At the r2SCAN+rVV10 level, WTiMo2Te8 in P-6m2 shows a near-Fermi-level density of states (DOS, window half-width ≈ 0.4 eV) of 0.234 states/eV per atom.

At the r2SCAN+D3(BJ)-ATM level, the (11-20) surface of CsNaCd2Sb2 in P-3m1 (9.7 Å film) shows a computed lowest direct bandgap of 0.933 eV.

At the r2SCAN-L level, the neutral v_Ti defect (site 2 of 2) in Zr2Ti4MoN7 in P-1 (42-atom simulation cell) shows a near-Fermi-level density of states (DOS, window half-width ≈ 0.4 eV) of 0.411 states/eV per atom.

At the MS1 level, InAl4P4As in Imm2 shows a computed lowest direct bandgap of 1.676 eV.

At the r2SCAN+rVV10 level, the Al_Sn defect in SrLa2SnO6 in P21/c (substituted fraction x = 1/4) shows a total spin moment ms of the cell of 1 μ_B and a maximum spin magnetic moment on a single atom of 0.284 μ_B.

According to PBEsol+DMFT, MnRh3Zn4 in P4/mmm has a max. long-lived d moment (PM state) of 3.415 μ_B and a maximum short-time (τ = 0) d-shell moment of 3.556 μ_B.

At the r2SCAN+rVV10 level, a Zr3Ni4Si2(10-10) slab in P-62m (21.8 Å thick layer) shows a near-Fermi-level density of states (DOS, window half-width ≈ 0.2 eV) of 0.887 states/eV per atom.

At the r2SCAN+SOC level, Hf2Nb2CN2 in Imm2 (remark: doubtful: it includes the strain energy of another functional's geometry) shows an enthalpy of formation of -1.19 eV/atom.

According to HISS, a (11-20)-oriented slab of AgInSe2 (film thickness ~9 Å, plane indexed on the ordered lattice, Te replacing the outermost Se atoms) has a CBM depth below vacuum of 4.36 eV.

At the hybrid DFT (HSE06) level, the (100) surface of BaAg2Zn2 in I4/mmm (9.4 Å film) shows a work function of 3.16 eV.

According to DFT (r2SCAN), the neutral F_i defect in N-phase NaNbO3 (40-atom simulation cell) has a maximum change in position of a host atom of 1.103 Å.

According to DFT (r2SCAN), the (110) surface of ScSbSe in P4/nmm (8.0 Å film) has a mean nearest-neighbour distance of 2.738 Å, a distance between the top and bottom atomic planes of the slab of 5.751 Å and a minimum nearest-neighbour distance of 2.574 Å.

As measured, CuBS2 (I-42d) has a band gap of 3.61 eV (powder, UV-Vis diffuse reflectance). At the PBE0 level, CuBS2 in P21 shows a computed bandgap of 2.77 eV.

According to SevenNet-0 (machine-learned potential), La substituting for Gd (6-fold site) in Gd7RuI12 in R-3 (1 in 14) has a ΔE_sub of -0.40 eV.

According to DFT (r2SCAN), the Hf_Zr defect in ZrCoSi in Pnma (substituted fraction x = 1/8) has a lattice parameter a of 6.443 Å, a unit cell dimension b of 3.840 Å, a unit-cell parameter c of 7.070 Å, an average distance from the dopant site to its 16 nearest neighbors of 2.979 Å and a relative change in mean atomic volume of -0.370 %.

According to r2SCAN+rVV10, the neutral Zr_Sn defect in Hf2ZrSn2Se10 in P-3m1 (45-atom simulation cell) has a computed widest band gap in the vicinity of the Fermi level of 0.253 eV and a computed energy gap between occupied and unoccupied states of 0.253 eV.